- C8H24Br3N4O4Pd (space group #5): r²SCAN+rVV10 volume 9.3 Å³/atom [measured: volume = 9.43 Å³/atom (93 K, diffraction)]
- La2RuCuN (space group #123): r2SCAN volume 20.8 Å³/atom
- Ag3Au8Zn2 (space group #65): r2SCAN volume 18.6 Å³/atom
- TlPbPS4 (space group #11): r²SCAN+rVV10 volume 24.9 Å³/atom [measured: TlPbPS4 (Pnma): volume = 25.05 Å³/atom (293 K, diffraction)]
- Ra2PuN3 (space group #63): r2SCAN volume 22.4 Å³/atom
- HfPTe (space group #71): r2SCAN volume 22.7 Å³/atom
- Rh2AuGa2 (space group P4/mbm): r2SCAN volume 14.8 Å³/atom
- SrCa3Ti4O12 (space group #6): r2SCAN volume 11.4 Å³/atom